Calculated properties

Ba3CdSb2O9 in P-3m1, no. 164
functional: HSE06 hybrid DFT
theoretical band gap: 1.50 eV

alpha-quartz SiO2, +3% biaxial strain in the (11-20) plane
functional: BKS (force field)
atomic volume: 13.5 Å³/atom
experiment: unstrained SiO2 (P3221): volume = 12.55 Å³/atom (diffraction)

MgTe in P63mc, no. 186, +3% uniaxial strain along [11-20], other dimensions held
functional: HSE06@PBE
theoretical band gap: 3.05 eV
experiment: unstrained MgTe (phase not stated): band gap = 3.6 eV

Zr2CN in Pmmn, no. 59
functional: r2SCAN meta-GGA
formation energy: -1.39 eV atom⁻¹

As2Se3, two-dimensional crystal, +0.8% uniaxial strain along a shortest lattice vector
functional: GGA-PBEsol
ionisation energy: 5.25 eV

zinc-blende SiGe in F-43m
functional: SevenNet-0 (machine-learned potential)
modulus of rigidity (Hill average): 31.46 GPa
modulus of elasticity (Hill average): 83.07 GPa
elastic stiffness coefficient c11: 114.2 GPa
elastic stiffness coefficient c12: 58.29 GPa
elastic stiffness coefficient c44: 34.03 GPa

Ru2Pt in R32, no. 155
functional: vdW-DF
formation energy: 0.07 eV atom⁻¹

Fe5Co3Ni2 in Cmmm, no. 65
functional: EAM (force field)
remark: doubtful: it relaxed to a cell whose proportions differ from the given one's by over 8%
atomic volume: 11.4 Å³/atom

HfVO4 in Cmmm, no. 65, -1.5% biaxial strain in the (001) plane
functional: AM05
net magnetization: 0.17 μB/atom

fluorite MgF2, -3% uniaxial strain along [110], other dimensions held
functional: rSCAN
remark: without LO-TO splitting
highest optical phonon frequency at Γ: 448 cm⁻¹
experiment: unstrained MgF2 (P42/mnm): highest zone-centre phonon = 515 cm⁻¹ (polarized Raman scattering at room temperature)

ZrWO5 in P1, no. 1
functional: PBE0
theoretical band gap: 4.05 eV

Heusler TiCo2Sn in Fm-3m, no. 225
functional: r2SCAN meta-GGA
avg. Fermi velocity vF: 4.521 10⁵ m/s
modulus of rigidity (Hill average): 91.70 GPa
modulus of elasticity (Hill average): 233.5 GPa
elastic stiffness coefficient c11: 259.3 GPa
elastic stiffness coefficient c12: 127.7 GPa
elastic stiffness coefficient c44: 114.5 GPa

PbMgS2 in R3m
functional: MACE-MPA-0 (machine-learned potential)
atomic volume: 29.1 Å³/atom

Na3AgCr2O6 in P6322
functional: PBE+U
lattice constant a: 5.489 Å
c: 12.64 Å

cubic SrTiO3 in Pm-3m, no. 221
functional: GGA-PBEsol
formation energy: -3.26 eV atom⁻¹
experiment: formation enthalpy = -397 kcal/mol (perovskite, 298 K)

Heusler Co2FeIn in Fm-3m
functional: LDA (VWN)
net magnetization: 1.28 μB/atom